Calculated properties

1. CdF6Sn (R-3, #148): DFT-PBEsol lattice constant a 5.358 Å, lattice constant c 14.78 Å [expt.: a = 5.37, c = 14.47 Å (diffraction)]